First-principles data

formula & symmetry & system & theory & remark & result & expt. \\
\hline
Cu$_{2}$Al$_{2}$SeS$_{3}$ & C2, No. 5 & - & HSE06 & - & ΔE$_{f}$ -0.94 eV atom⁻¹ & - \\
MgLaScCd & F-43m & +2% uniaxial strain along [100], other dimensions held & r2SCAN & - & average nearest-neighbor distance 3.256 Å; smallest first-neighbour distance of cadmium 3.247 Å; maximum first-shell Cd–neighbour separation r$_{max}$ 3.322 Å & - \\
zinc-blende magnesium telluride & - & in the MnTe lattice & HSE06 & - & calculated energy gap 3.37 eV & unstrained MgTe (F-43m): band gap = 3.6 eV \\
Ca$_{2}$Cu$_{3}$ & P$\bar{3}$m1, No. 164 & - & HSE06 & without LO-TO splitting & ω$_{max}$(Γ) 217 1/cm & - \\
chalcopyrite lithium indium telluride & - & (110) in-plane biaxial strain of +2.4% & PET-OMat-S (machine-learned potential) & - & atomic volume 35.1 Å³ per atom & - \\
Be$_{2}$Zn$_{3}$S$_{4}$Te & R3m, No. 160 & - & PET-OMAD-S (machine-learned potential) & - & atomic volume 18.8 Å³ per atom & - \\
As₂LuMg₂ & P3̄m1, trigonal & - & PBEsol & without LO-TO splitting & ω$_{max}$(Γ) 285 1/cm & - \\
LaYMn$_{2}$Rh$_{2}$P$_{4}$ & C222, No. 21 & - & rev-vdW-DF2 & doubtful: it includes the strain energy of another functional's geometry & ΔE$_{f}$ -1.02 eV atom⁻¹ & - \\
CaCuAs & P6$_{3}$/mmc, No. 194 & - & PBEsol & - & bulk modulus B$_{0}$ 71 GPa & - \\
TaIrRuAl & R3m, No. 160 & - & PBEsol & - & atomic volume 14.7 Å³ per atom & - \\
HgMg3Te3Se & Pm & - & PBEsol & - & atomic volume 31.8 Å³ per atom & - \\
CsMg$_{4}$P$_{3}$ & P4/mmm, No. 123 & - & r2SCAN & - & atomic volume 25.2 Å³ per atom & - \\
ordered GaP$_{0.8}$Sb$_{0.2}$ & R3m, No. 160 & - & SevenNet-0 (machine-learned potential) & - & ΔE$_{f}$ -0.33 eV atom⁻¹ & - \\
niobium dioxide (NbO$_{2}$) & C2/m, No. 12 & - & PBEsol & without LO-TO splitting & ω$_{max}$(Γ) 709 1/cm & - \\
Ag$_{2}$Mg$_{2}$In$_{2}$TeSe$_{5}$ & P1, No. 1 & - & PBEsol & - & atomic volume 27.9 Å³ per atom & - \\
Sr2GaO4 & I4/mmm & - & PBEsol & - & bulk modulus B$_{0}$ 114 GPa & - \\
Mg5CdS2Se2Te2 & P1 & - & PET-OMAD-S (machine-learned potential) & - & lowest q = 0 optical phonon frequency ν$_{opt}$ (minus sign if imaginary) 40.42 1/cm & - \\
Hf$_{3}$NbCN$_{3}$ & P4/mmm, No. 123 & - & MACE-MPA-0 (machine-learned potential) & - & bulk modulus B$_{0}$ 290 GPa & - \\
SrAgSCl & P4/nmm & -2.4% uniaxial strain along [001] & r2SCAN & - & atomic volume 22.9 Å³ per atom & - \\
TiGe3 & I4/mmm & on the lattice of TiGa3 & LDA & - & mean density of states in a window of roughly ±0.2 eV centred on E$_{F}$ 0.559 states/eV per atom; avg. Fermi velocity v$_{F}$ 4.666 10⁵ m/s & - \\
ordered Rb$_{0.5}$Li$_{0.5}$Cl & P4/nmm, No. 129 & +1.6% uniaxial strain parallel to [001] & r2SCAN & - & atomic volume 26.4 Å³ per atom & - \\
Na2Ni3 & C2/m & - & PET-OMat-S (machine-learned potential) & - & maximum zone-centre phonon frequency ω$_{max}$ of the modelled cell 305.4 1/cm & - \\
PdAuCoSn$_{2}$ & P3m1, No. 156 & - & HSE06 & - & lowest q = 0 optical phonon frequency ν$_{opt}$ (minus sign if imaginary) 84.10 1/cm & - \\
TiZr$_{5}$ & C2/m, No. 12 & - & PBEsol & - & lowest q = 0 optical phonon frequency ν$_{opt}$ (minus sign if imaginary) -42.71 1/cm & - \\